GGA-PBEsol predicts that AgTeS2 (space group Pmn21) ((010)-plane biaxial strain: -1%) (remark: doubtful: the average over energy may be far from the value at the Fermi level itself, and can even change the other way) has a D(E) averaged from about 0.2 eV below to about 0.2 eV above EF of 0.241 states/eV per atom.

GGA-PBEsol predicts that tetragonal ZrSrO3 (space group I4/mcm) (remark: without LO-TO splitting) has a highest phonon wavenumber at q = 0 (without LO–TO splitting) of 798 cm^-1.

r²SCAN gives intermetallic Cu2Ag6In (space group Immm) a lattice parameter a of 4.045 Å, a lattice parameter b of 8.556 Å, a unit cell dimension c of 8.591 Å, a theoretical density of 9.930 g cm⁻³ and a mean nearest-neighbor separation of 2.769 Å.

r²SCAN gives BaPdAuGa (space group R3m) a c13 of 37.07 GPa, a c33 of 83.33 GPa, a c44 of 15.65 GPa, a Poisson's ratio (Hill) of 0.343, an isotropic aggregate VP of 3.207 km/s and a transverse acoustic velocity vT in polycrystalline form of 1.568 km/s.

r2SCAN+rVV10 predicts that intermetallic WAl8 (space group I4/mmm) ((001)-plane biaxial strain: +1%) has a D(E) averaged from about 0.2 eV below to about 0.2 eV above EF of 0.452 states/eV per atom, a strain energy of 1.692 meV atom⁻¹ and a ⟨σ∥⟩ (tension positive) of 1.698 GPa.

HSE predicts that potassium yttrium sulfide (KYS2) (space group R-3m) has a calculated lowest direct bandgap of 4.109 eV and a directionally averaged hole effective mass (harmonic mean) of 0.568 m₀.

PBEsol+DMFT predicts that delafossite PdCoO2 (space group R-3m) (+1.2% shear strain between [1-100] and [0001]) has a calculated electronic band gap of 0.00 eV. When unstrained PdCoO2 (R-3m) is measured, the band gap is 0 eV (a metal, no gap).

PBEsol0 predicts that chalcopyrite ZnGeAs2 (space group I-42d) has a calculated electronic band gap of 1.47 eV. In experiments on it, the band gap is 1.15 eV.

MACE-MPA-0 (machine-learned potential) gives C15 Pt2Pu a volume per atom of 19.3 Å^3/atom. In the lab, Pt2Pu (Fd-3m) shows a volume of 18.53 Å³/atom (diffraction).

GGA-PBEsol predicts that intermetallic Sr2TiPt4Ga3 (space group P-4m2) has a volume per atom of 19.2 Å^3/atom.

HSE gives intermetallic LiTiIrSn (space group F-43m) a c44 of 106.2 GPa, a Poisson's ratio (Hill) of 0.289, an isotropic aggregate VP of 5.234 km/s, a transverse acoustic velocity vT in polycrystalline form of 2.852 km/s and a Debye temperature from elastic constants of 381.9 K.

mBJ gives Sr2PI (space group R-3m) (lattice fixed to that of Sr2AsI) an electron band mass of 0.55 m₀.

HSE06+D3(BJ) gives C12H10CuN12 (space group P-1) ((001)-plane biaxial strain: -1.5%) a magnetic moment of 0.03 μB per atom.

GGA-PBEsol gives intermetallic Ni2Cu3 (space group Immm) ((100)-plane biaxial strain: +1%) a volume per atom of 11.0 Å^3/atom.

GGA-PBEsol predicts that In4BPAs4 (space group Imm2) has a ΔHf of -0.02 eV per atom.

mTASK gives SnZrS2Se2 (space group P-3m1) an electron band mass of 0.64 m₀.